| crystal | space group | system | functional | remark | result | measured |
|---|---|---|---|---|---|---|
| YNbCS | R3m | on the lattice of ScNbCS | r2SCAN meta-GGA | - | average nearest-neighbor distance 2.321 Å; average Y-site bond length (3 nearest neighbors) 2.375 Å | - |
| CdSnO<sub>3</sub> | C2/m | - | DFT-LDA | - | smallest first-neighbour distance of oxygen 1.959 Å; d<sub>max</sub> from O to its first coordination shell 2.199 Å | - |
| baddeleyite-type HfO<sub>2</sub> | - | -1.5% [010] uniaxial strain | PET-OMAD-S (machine-learned potential) | - | energy difference ΔE with respect to the unstrained lattice 1.990 meV per atom; applied uniaxial stress (σ > 0 for tension) -3.363 GPa | - |
| AgTaO<sub>3</sub> | R-3c | +4.5% [1-100] uniaxial strain | HSE06@PBE | - | computed lowest direct band-gap energy E<sub>dir</sub> 3.772 eV | - |
| ZnAl<sub>2</sub>Se<sub>4</sub> | I-4 | - | GGA-PBE | - | Hill shear modulus 24.17 GPa; E<sub>VRH</sub> 59.86 GPa; elastic stiffness coefficient c<sub>11</sub> 57.11 GPa; elastic stiffness coefficient c<sub>12</sub> 25.78 GPa; elastic stiffness coefficient c<sub>13</sub> 29.39 GPa | - |
| Sr<sub>2</sub>MnFeO<sub>6</sub> | P4/mmm | - | SevenNet-l3i5 (machine-learned potential) | - | cell volume per atom 11.9 A^3/atom | - |
| α-quartz SiO<sub>2</sub> | - | - | PBEsol+D3(BJ) | - | cell volume per atom 12.4 A^3/atom | volume = 12.56 Å³/atom (298 K, diffraction) |
| HfTaO<sub>4</sub> | P4/mmm | - | GGA-PBEsol | without LO-TO splitting | maximum zone-center phonon frequency (no LO-TO splitting) 586 cm⁻¹ | - |